Fe2(HPO3)3 (P63/m): calculated and measured properties

### Volume
| source | value | notes |
|---|---|---|
| r2SCAN+U | 12.23 Å³/atom | calculated |
| measured | 12.07 Å³/atom | 293 K, diffraction |
| measured | 12.10 Å³/atom | diffraction |